Experimentally, Rb2Te (phase not stated) has an electron affinity of 0.5 eV. DFT (PBEsol) predicts that the (001) surface of α-Rb2Te in Pnma (10.9 Å film) has an EA of 1.53 eV.
As measured, bulk Bi2Te2Se (kawazulite, rhombohedral tetradymite-type, R-3m) has a band gap of 0.3 eV (single crystal, 295 K, infrared reflectance with Kramers-Kronig analysis). HSE06 hybrid DFT gives the (100) facet of Bi2Te2Se in P21/m, No. 11 (slab thickness = 12.3 Å) a computed minimum direct band gap of 0.944 eV.
SevenNet-l3i5 (machine-learned potential) gives TiTa3W2N6 in P3m1 a bulk modulus B_0 of 252 GPa.
PET-OMat-S (machine-learned potential) gives Pd12Mo in Im-3, No. 204 a heat of formation of -0.02 eV per atom.